DFT results

PET-OMat-S (machine-learned potential) run on orthorhombic Cd2 Hg2 Se1 Te3 in No. 47 finished: volume per atom = 27.8 Å³ per atom
DFT (PBE) run on hexagonal Ge4 Na2 Ni3 Pd3 in No. 191, -0.5% uniaxial strain along [0001] finished: volume per atom = 16.8 Å³ per atom
PET-OMAD-S (machine-learned potential) run on monoclinic Hg2 Pb6 S3 Se5 in No. 6 finished: volume per atom = 27.1 Å³ per atom
DFT (PBEsol) run on tetragonal dibismuth tetroxide in No. 136 finished: volume per atom = 15.3 Å³ per atom [expt.: BiO2 (P21/m): volume = 23.80 Å³/atom (298 K, diffraction)]
rev-vdW-DF2 run on NbSn2S6 in P-3m1, at 6 GPa finished: volume per atom = 19.3 Å³ per atom
DFT-LDA run on YSiGeNbS8 in I-4m2 finished: volume per atom = 21.0 Å³ per atom
GFN1-xTB (tight binding) run on cubic C1 N3 Ti4 in No. 221, -0.5% uniaxial strain along [110] finished: volume per atom = 9.4 Å³ per atom
DFT (PBE) run on cubic molybdenum(VI) sulfide in No. 221 finished: volume per atom = 25.7 Å³ per atom
SevenNet-l3i5 (machine-learned potential) run on ilmenite-type manganese metastannate, -2.25% biaxial strain in the (0001) plane finished: volume per atom = 12.3 Å³ per atom [expt.: unstrained MnSnO3 (R-3): volume = 12.02 Å³/atom (diffraction)]
GFN1-xTB (tight binding) run on monoclinic Al1 As5 Ga7 P3 in No. 6 finished: volume per atom = 23.1 Å³ per atom
PET-OMAD-S+D3(BJ) (machine-learned potential) run on AlB7N8 in Cm, at 4 GPa finished: volume per atom = 8.3 Å³ per atom
PET-OMat-S (machine-learned potential) run on rhombohedral Bi1 Cu1 Te2 in No. 160 finished: volume per atom = 33.4 Å³ per atom